compound	space group	system	functional	remark	result	measured
yttrium uranium carbide (YU2C3)	I4/mmm, No. 139	spin-restricted	DFT (r2SCAN)	-	computed band gap 0.00 eV	-
Fm-3m BaSe(100) on P3121 GeO2(10-11)	-	-	r²SCAN+rVV10	-	shortest distance across 2.33 Å	-
(1 0 2) Na3CuTa2Sb2O12 surface	P42/n, No. 86	-	DFT (r2SCAN)	may be polar	surface energy 1.13 J/m2	-
zirconium tungsten gallium boride (Zr4W2GaB10)	P-6m2, No. 187	(0001) face	DFT (r2SCAN)	-	surface energy 2.47 J/m2	-
wurtzite-derived magnesium germanium nitride	-	-	DFT (r2SCAN)	-	computed least direct gap 3.29 eV	MgGeN2 (Pna21): band gap 4.28 eV (film, optical transmittance)
Fm-3m Cu(100) on Pnma YAlO3(100)	-	-	r²SCAN+rVV10 with HSE06 band edges	this method failed a lab check: a barrier's change between two metals on one substrate	electron barrier 2.99 eV; hole barrier 4.37 eV	-
In0.5625Al0.125Ga0.3125As/Al0.3125In0.6875P heterojunction, coherently strained to (001)-oriented InP	-	-	HSE06+SOC	-	electron barrier from the first layer into the second 0.650 eV; hole barrier from the first layer into the second 0.414 eV; computed first layer's gap 0.771 eV; computed second layer's gap 1.83 eV	-
TaN (10-11) (P-6m2)/hexagonal Si3N4 (10-10) interface	-	-	r²SCAN+rVV10	-	shortest distance across 2.35 Å; interface dipole 0.145 eV	-
YF3 (010)/ZrS3 (001) interface	-	-	r²SCAN+rVV10	-	work of separation 0.272 J/m²; shortest distance across 2.95 Å; interface dipole 0.293 eV	-
TiO2 (110) (P42/mnm) on BaSnO3 (110), lattice match 2	-	-	r²SCAN+rVV10 with HSE06 band edges	-	valence offset (film less substrate) 0.923 eV; conduction offset (film less substrate) 1.71 eV	-
NaCl (100)/CdCN2 (01-12) interface	-	-	r²SCAN+rVV10	-	work of separation 0.327 J/m²; shortest distance across 2.56 Å; interface dipole -0.0179 eV	-
AlB2-type YSi2 (10-10)/CaS (100) interface	-	-	r²SCAN+rVV10	this method failed a lab check: work of separation	work of separation 0.545 J/m²	-